DFT results

## Ag1 La1 Lu2 [No. 99]
optPBE-vdW results
volume: 28.5 Å3/atom

## Ba1 Cu2 S2 [No. 164]
DFT (PBEsol) results
volume: 19.2 Å3/atom
experiment: Ba1 Cu2 S2 (Pnma): volume = 19.67 Å³/atom (diffraction)

## Ba3 Fe1 Nb2 O9 [No. 164]
DFT (PBEsol) results
volume: 13.4 Å3/atom

## ordered NaSbS$_{0.5}$TeSe$_{0.5}$ [No. 1]
AM05 results
volume: 30.2 Å3/atom